{"formula": "FeMn₃Te₄", "sg": "P3̄m1, no. 164", "xc": "GGA-PBEsol", "average volume per atom [Å3/atom]": 19.8}
{"formula": "α-quartz-type CO₂", "xc": "PET-MAD-S 1.6 (machine-learned potential)", "average volume per atom [Å3/atom]": 7.1, "lab value": "CO2 (Pa-3): volume = 14.82 Å³/atom (150 K, diffraction)"}
{"formula": "Pd₄Ba₂PNSb₂", "sg": "P4mm, no. 99", "xc": "GGA-PBEsol", "average volume per atom [Å3/atom]": 21.6}
{"formula": "pyrochlore-type In₂Si₂O₇", "xc": "r²SCAN", "average volume per atom [Å3/atom]": 9.5, "lab value": "In2Si2O7 (C2/m): volume = 11.89 Å³/atom (300 K, diffraction)"}
{"formula": "Al2NP", "sg": "R3m", "xc": "PET-OMat-S (machine-learned potential)", "average volume per atom [Å3/atom]": 15.2}
{"formula": "Ti₄Ni₄Ge₂PtSi", "sg": "Pm, no. 6", "xc": "SevenNet-l3i5 (machine-learned potential)", "average volume per atom [Å3/atom]": 14.0}
{"formula": "LiCoAs", "sg": "P4/nmm", "xc": "r²SCAN", "average volume per atom [Å3/atom]": 14.0}
{"formula": "GaAlNb₆", "sg": "Pm3̄, no. 200", "xc": "DFT-LDA", "average volume per atom [Å3/atom]": 16.6}
{"formula": "B4PN3", "sg": "Pm-3m", "xc": "GFN1-xTB (tight binding)", "average volume per atom [Å3/atom]": 7.0}
{"formula": "PdCo₃Si₄", "sg": "R3, no. 146", "xc": "DFT-LDA", "average volume per atom [Å3/atom]": 11.1}
{"formula": "Al₂GaP₂As", "sg": "Cm, no. 8", "xc": "r²SCAN", "average volume per atom [Å3/atom]": 21.2}
{"formula": "AlIn", "sg": "Pm, no. 6", "xc": "GGA-PBEsol", "average volume per atom [Å3/atom]": 21.2}
{"formula": "CsCl-type CsI", "sg": "Pm3̄m, no. 221", "xc": "GGA-PBE", "average volume per atom [Å3/atom]": 50.9, "lab value": "volume = 47.62 Å³/atom (diffraction)"}
{"formula": "GeSiO₄", "sg": "Cc, no. 9", "xc": "GGA-PBE", "average volume per atom [Å3/atom]": 16.1}
{"formula": "CoFeB", "sg": "Fmmm, no. 69", "xc": "PET-OMat-S (machine-learned potential)", "average volume per atom [Å3/atom]": 8.8}
{"formula": "BiAgK₂", "sg": "Cmcm, no. 63", "xc": "PET-OMat-S (machine-learned potential)", "average volume per atom [Å3/atom]": 37.3, "lab value": "BiAgK2 (C2221): volume = 35.01 Å³/atom (diffraction)"}